According to r2SCAN meta-GGA, Fe2 Pd6 Pt1 in P2₁/c has a resistivity × MFP, worst axis of 24.3 ×10⁻¹⁶ Ω m² and a spin polarisation of the current of 60 %.
At the r2SCAN meta-GGA level, Cu1 Sc1 Zn1 Zr1 in F-43m shows a nearest-neighbour Sc–Cu distance of 2.85 Å, a nearest-neighbour Sc–Zn distance of 2.85 Å and a nearest-neighbour Zr–Cu distance of 2.85 Å.
At the r²SCAN+rVV10 shifted to the HSE06 gap level, Cd(H₂PO₄)₂·2H₂O in P2₁/c shows a threshold energy for direct absorption of 1 per micrometer of 7.32 eV, a theoretical absorption onset energy minus bandgap of 0.91 eV, a threshold energy for direct absorption of 10 per micrometer of 8.04 eV, a coefficient of direct absorption for 589 nm light of 0.00 per μm and an ideal solar conversion efficiency of a 0.5 micron thick PV cell without phonon-assisted absorption of 0.0 %.
According to r2SCAN meta-GGA, Ba1 Ge2 Mg1 Zn2 in P-3m1 has a free-carrier plasma energy without interband screening of 2.25 eV, a minimum principal-axis bare plasma energy ħω_p,min of 1.70 eV, a lowest plasmon energy of 12.07 eV, a percentage of solar radiation absorbed by an opaque slab of 50 %, a daylight transmission at 10 nm thickness of 17 % and a hyperbolic bandwidth of 0.00 eV.
According to r2SCAN meta-GGA, Ba3SrZn2 in P4/mmm has a Drude plasma energy ħΩ_p of 2.61 eV, an RMS Fermi velocity of 3.81 ×10⁵ m/s, a ρ0 × λ of 29.1 ×10⁻¹⁶ Ω m², a lowest plasma frequency ωp of 1.97 eV, a Drude plasma energy (maximum over directions) of 2.88 eV and an electrical resistivity times electron mean free path (ρ·λ) for transport along the best axis of 24.0 ×10⁻¹⁶ Ω m².
According to r²SCAN+rVV10, F6 Hg2 K1 in C2/m has an average atomic basin volume of potassium from Bader analysis of 19.6 Å3, an average atomic basin volume of mercury from Bader analysis of 18.1 Å3 and an average atomic basin volume of fluorine from Bader analysis of 16.3 Å3.
According to r2SCAN meta-GGA, Ca2 Ru2 Zn1 in Immm has a Drude plasma energy ħΩ_p of 5.04 eV, an RMS Fermi velocity of 7.37 ×10⁵ m/s, a ρ0 × λ of 15.4 ×10⁻¹⁶ Ω m², a lowest plasma frequency ωp of 2.32 eV, a Drude plasma energy (maximum over directions) of 7.61 eV and an electrical resistivity times electron mean free path (ρ·λ) for transport along the best axis of 7.54 ×10⁻¹⁶ Ω m².
At the r²SCAN+rVV10 level, Ge1 Se1 Te1 in C2/m shows an electronic density of states at the Fermi level N(EF) of 0.46 per eV per atom.
At the r2SCAN meta-GGA level, Li5 O6 U1 in C2/m shows an average volume per atom of 9.6 Å3/atom.
At the r2SCAN meta-GGA level, Ba2 Ir1 Pt1 Sn4 in Amm2 shows an Im ε_inter at ħω = 0.5 eV of 37, an Im ε_inter at ħω = 0.75 eV of 29, an Im ε_inter at ħω = 1 eV of 18, an Im ε_inter at ħω = 1.25 eV of 13, an Im ε_inter at ħω = 1.5 eV of 11 and an Im ε_inter at ħω = 2 eV of 12.
According to r2SCAN meta-GGA, Au4 Ge2 Sr1 in C2/m has a Drude plasma energy ħΩ_p of 4.06 eV, an RMS Fermi velocity of 8.25 ×10⁵ m/s, a ρ0 × λ of 25.8 ×10⁻¹⁶ Ω m², a lowest plasma frequency ωp of 2.96 eV, a Drude plasma energy (maximum over directions) of 4.75 eV and an electrical resistivity times electron mean free path (ρ·λ) for transport along the best axis of 19.9 ×10⁻¹⁶ Ω m².
According to r²SCAN+rVV10, Ni5 Sb1 Se2 in I4/mmm has an elastic tensor component C11 of 150 GPa, an elastic tensor component C12 of 32.9 GPa, an elastic tensor component C13 of 31.1 GPa, an elastic tensor component C33 of 66.1 GPa, an elastic tensor component C44 of 26.6 GPa and an elastic tensor component C66 of 32.0 GPa.
According to r2SCAN meta-GGA, C1 Cr2 P1 Zr1 in Cmcm has a nearest-neighbour Cr–C distance of 1.86 Å, a nearest-neighbour Cr–P distance of 2.29 Å and a nearest-neighbour Zr–C distance of 2.49 Å.
According to r2SCAN meta-GGA, Eu1 In2 Y1 in P4/mmm has an average net Bader charge per Eu atom of 1.13 e, an average net Bader charge per Y atom of 1.44 e and an average net Bader charge per In atom of -1.28 e.
According to r2SCAN meta-GGA, Sc6Ni2Cu in Immm has a shear elastic modulus of 26.5 GPa, a tensile modulus of 71.5 GPa, a negative ratio of transverse to axial strain of 0.35, a calculated density of 4.35 g/cc, a hydrostatic bulk modulus of 78.6 GPa and a universal anisotropic index of 0.18.
At the r²SCAN+U+rVV10 level, Fe2 I8 Sb1 in Cm shows a formation energy of -0.29 eV atom⁻¹.
As measured, Ag2Mo2O7 (P-1) has a smallest direct gap of 2.71 eV (diffuse reflectance) and a band gap of 2.63 eV (diffuse reflectance). At the HSE06 hybrid DFT level, triclinic silver dimolybdate shows a theoretical direct band gap of 2.83 eV and a theoretical fundamental gap including spin–orbit effects of 2.74 eV.
At the r2SCAN meta-GGA level, ZnBeS2 in Cm shows an electron effective mass me* at 11° from the (001) normal of 0.34 mₑ, an effective electron mass in the b direction of 0.47 mₑ and a conduction-band effective mass at 11° from the a axis of 0.50 mₑ.
According to r²SCAN+rVV10, Ba1 Bi2 S4 in Cmcm has a shear elastic modulus of 25.3 GPa, a tensile modulus of 66.5 GPa, a negative ratio of transverse to axial strain of 0.32, a calculated density of 5.96 g/cc, a hydrostatic bulk modulus of 60.4 GPa and a universal anisotropic index of 0.78.
According to r²SCAN+rVV10, At1 Br2 Li3 in Cc has a density-of-states mass of conduction electrons of 0.35 mₑ, an effective density of states at the conduction band edge at 300 K of 5.1e+18 cm^-3, an energy separation between the two lowest conduction bands of 1.56 eV, a hole effective mass mp* of 3.2 mₑ, a hole DOS effective mass of 6.8 mₑ and an effective density of states at the valence band edge at 300 K of 4.5e+20 cm^-3.
According to r²SCAN+rVV10, Ba1 Cd1 P2 Yb1 in Cmc2₁ has an Im ε_inter at ħω = 0.5 eV of 11, an Im ε_inter at ħω = 0.75 eV of 8.5, an Im ε_inter at ħω = 1 eV of 5.0, an Im ε_inter at ħω = 1.25 eV of 4.0, an Im ε_inter at ħω = 1.5 eV of 2.6 and an Im ε_inter at ħω = 2 eV of 3.3.
At the r2SCAN meta-GGA level, Ni2 Ti2 Zr1 in P4/mbm shows an electric field gradient Vzz at Zr of 12.8 ×10²¹ V/m², an EFG asymmetry parameter η at the Zr site of 0.00, an abs(CQ) for Zr of 54.6 MHz, a max. NQR freq. (Zr) of 16.4 MHz, an electric field gradient Vzz at Ti of 1.85 ×10²¹ V/m² and an EFG asymmetry parameter η at the Ti site of 0.92.
According to r2SCAN meta-GGA, Ba1 Cu1 Mg1 in P-62m has a reflectivity at 450 nm of 44 %, a reflectivity at 550 nm of 62 %, a reflectivity at 633 nm of 67 % and a reflectivity at 650 nm of 67 %.
According to r²SCAN+rVV10, C₃₂H₂₂F₂N₆NiS₄ in P-1 has a per-atom electron population of the occupied Ni(3d) states of 8.8, a centroid of the occupied Ni 3d PDOS (E_VBM = 0) of -1.00 eV, a per-atom electron population of the occupied C(2p) states of 2.6, a centroid of the occupied C 2p PDOS (E_VBM = 0) of -6.18 eV, a per-atom electron population of the occupied N(2p) states of 3.2 and a centroid of the occupied N 2p PDOS (E_VBM = 0) of -5.04 eV.